DFT results

Mn4Co4CN in P4/mmm by r2SCAN meta-GGA (remark: doubtful) => average volume per atom 11.4 Å3/atom
ordered Hf1.5Zr0.5Mo0.5W0.5N3 in #146, under biaxial strain of -1.2% in the (0001) plane by DFT (PBEsol) => average volume per atom 10.9 Å3/atom
V2O5 in I4/mmm by CHGNet 0.3.0 (machine-learned potential) => average volume per atom 15.9 Å3/atom; vs measured: V2O5 (Pmmn): volume = 12.65 Å³/atom (diffraction)
VSnTe4 in #164 by PBE+D3(BJ) => average volume per atom 27.2 Å3/atom
TiMoSi4 in #38, ε_[100] = -1.6%, uniaxial by DFT (PBEsol) => average volume per atom 13.8 Å3/atom
TaNbCN in P4/mmm, -2.4% biaxial strain in the (100) plane by DFT (PBEsol) => average volume per atom 10.4 Å3/atom
Nb2WGe6 in #21 by DFT (PBE) => average volume per atom 16.1 Å3/atom
ScMn5Sn2C2 in #139, under biaxial strain of -0.75% in the (110) plane by MACE-MPA-0 (machine-learned potential) => average volume per atom 13.2 Å3/atom
Sr2MnO4 in #139, ε_[110] = +1%, uniaxial by r2SCAN meta-GGA => average volume per atom 12.9 Å3/atom; vs measured: unstrained Sr2MnO4 (I4/mmm): volume = 12.80 Å³/atom (diffraction)
Cd8SSe4Te3 in P3m1 by PET-OMAD-S (machine-learned potential) => average volume per atom 29.9 Å3/atom
CdBiO2Cl in #63 by DFT (PBEsol) => average volume per atom 17.8 Å3/atom; vs measured: CdBiO2Cl (P21/m): volume = 18.65 Å³/atom (293 K, diffraction)
W2Mo in Fmmm by r2SCAN meta-GGA => average volume per atom 15.9 Å3/atom
CuIn in #166 by DFT (PBEsol) => average volume per atom 17.4 Å3/atom
ordered AlP0.4As0.6 in #119, ε_[100] = -2%, uniaxial by GFN1-xTB (tight binding) => average volume per atom 21.3 Å3/atom
LiAlPCl in P63mc by DFT (PBEsol) => average volume per atom 22.5 Å3/atom
AgH4SbO4 in P2/m by PBE+D3(BJ) => average volume per atom 10.8 Å3/atom
PtNi3GeSi3 in #6, ε_[100] = -1.5%, uniaxial by DFT-LDA => average volume per atom 12.7 Å3/atom
PtSn4 in #68 by DFT (PBEsol) => average volume per atom 23.4 Å3/atom; vs measured: volume = 23.39 Å³/atom (diffraction)
InAl2Sb3 in I-4m2 by PET-MAD-S 1.6+D3(BJ) (machine-learned potential) => average volume per atom 30.7 Å3/atom
Cd3Zn2S5 in R3m, +1% uniaxial strain along [11-20] by PET-OMat-S (machine-learned potential) => average volume per atom 23.8 Å3/atom
PbSi2Ge3 in #21 by PET-OMAD-S (machine-learned potential) => average volume per atom 24.2 Å3/atom
Al3B2P2As3 in #160, under biaxial strain of -1% in the (11-20) plane by DFT (PBE) => average volume per atom 18.4 Å3/atom
ZnInGaTe4 in #5, under biaxial strain of +3% in the (001) plane by r2SCAN meta-GGA => average volume per atom 34.0 Å3/atom
YScAlN3 in Amm2, at 4 GPa by r2SCAN meta-GGA => average volume per atom 11.8 Å3/atom
NaPdIn in #216, under 1.5 GPa by MS2 => average volume per atom 21.8 Å3/atom
K5CuSe3 in #189, under biaxial strain of -1.5% in the (0001) plane by PET-OMat-S (machine-learned potential) => average volume per atom 35.4 Å3/atom
2H-WSe2, under biaxial strain of +3.6% in the (0001) plane by PBE+D3(BJ) => average volume per atom 21.0 Å3/atom; vs measured: unstrained WSe2 (P63/mmc): volume = 20.26 Å³/atom (diffraction)
MgAl2CGe in P3m1 by DFT (PBEsol) => average volume per atom 15.4 Å3/atom
HfZrSnS6 in #156, under biaxial strain of +1.5% in the (0001) plane by PBE+D3(BJ) => average volume per atom 22.4 Å3/atom
Ge5SiN8 in I-4, +0.5% biaxial strain in the (001) plane by PET-OMat-S (machine-learned potential) => average volume per atom 11.4 Å3/atom
BiSb3SeTe5 in #8 by PBE+D3(BJ) => average volume per atom 30.4 Å3/atom
CuBi in #194 by DFT (PBE) => average volume per atom 22.0 Å3/atom